DFT-PBEsol run on zircon-type ZrSiO4, +1.5% equibiaxial strain in (110) finished: volume = 11.0 Å³/atom; vs measured: unstrained ZrSiO4 (I41/amd): volume = 10.91 Å³/atom (diffraction)